Simulation summary

[HSE06] HfZrO₄ (P2₁): calculated VBM–CBM gap = 5.71 eV
[r2SCANh] Cu₂TiTe₃ (Pmmn): calculated VBM–CBM gap = 1.03 eV
[HSE06] GdBiFe₂O₆ (Pmn2₁): calculated VBM–CBM gap = 3.07 eV; vs lab value: GdBiFe2O6 (alloy, Pnma): band gap 1.8 eV (UV-vis absorption)
[r2SCAN+rVV10] W₂Se₃S (P3m1): calculated VBM–CBM gap = 1.06 eV
[HSE06] BaZn2O3 (Immm): calculated VBM–CBM gap = 3.14 eV
[r²SCAN] Cu₂MgHfO₄ (P2/m): calculated VBM–CBM gap = 2.33 eV
[HSE06] LaN (I4mm): calculated VBM–CBM gap = 0.84 eV
[HSE06] V₂WO₈ (Pmmn): calculated VBM–CBM gap = 2.58 eV
[HSE06] Ag₃Au₃Ge₁₀P₁₂ (R3m): calculated VBM–CBM gap = 0.86 eV
[r2SCANh] inverse perovskite LiBaH₃: calculated VBM–CBM gap = 3.46 eV
[HSE06] GaSe (Pnnm): calculated VBM–CBM gap = 2.30 eV; vs lab value: GaSe (P-6m2): band gap 2.0 eV (300 K)
[HSE06] La₂YGa₃Al₂O₁₂ (I4₁/acd): calculated VBM–CBM gap = 5.27 eV